First-principles data

BaSr2NiO4 (No. 15) by revM11 -> maximum local spin moment 1.532 μ_B
CuAl (Amm2) by PBEsol -> ΔHf -0.03 eV per atom [measured: CuAl (η2, C2/m): formation enthalpy = -39.9 kJ/mol]
ZrTiSnS6 (No. 156) by rVV10 -> cell volume per atom 22.1 A^3/atom
IO2F (No. 9), +1% biaxial strain in the (010) plane by PBEsol+D3(BJ) (remark: doubtful: this method may have relaxed the cell to another structure than the given one) -> strain energy 0.712 meV/atom, mean in-plane stress (negative in compression) 0.803 GPa
SnPS3 (No. 148), -3% uniaxial strain along [11-20] by GW (G0W0@PBE) (remark: doubtful: the cells may differ in a second way, such as a distortion that only some of them made, so their differences needn't come from the stated change) -> calculated electronic band gap 2.02 eV
t-Se, +3% uniaxial strain along [0001] by rVV10 (remark: without LO-TO splitting) -> highest phonon wavenumber at q = 0 (without LO–TO splitting) 184 1/cm [measured: unstrained Se (P3221): highest zone-centre phonon = 237 cm⁻¹ (Raman-active A1 mode)]
L12 HfIr3 by r²SCAN -> cell volume per atom 15.3 A^3/atom [measured: volume = 15.13 Å³/atom (diffraction)]
Mg6RhAg (No. 139) by BLYP -> cell volume per atom 20.2 A^3/atom
LaHf2In3 (No. 123) by r²SCAN -> ΔHf -0.27 eV per atom
Hf2SnS6 (No. 12) by rVV10 -> bulk modulus 37 GPa
ScPt2Ga (No. 123) by PBEsol -> calculated electronic band gap 0.00 eV
TaNbMo8 (No. 65), +2% biaxial strain in the (001) plane, other dimensions held by PBEsol (remark: without LO-TO splitting) -> highest phonon wavenumber at q = 0 (without LO–TO splitting) 251 1/cm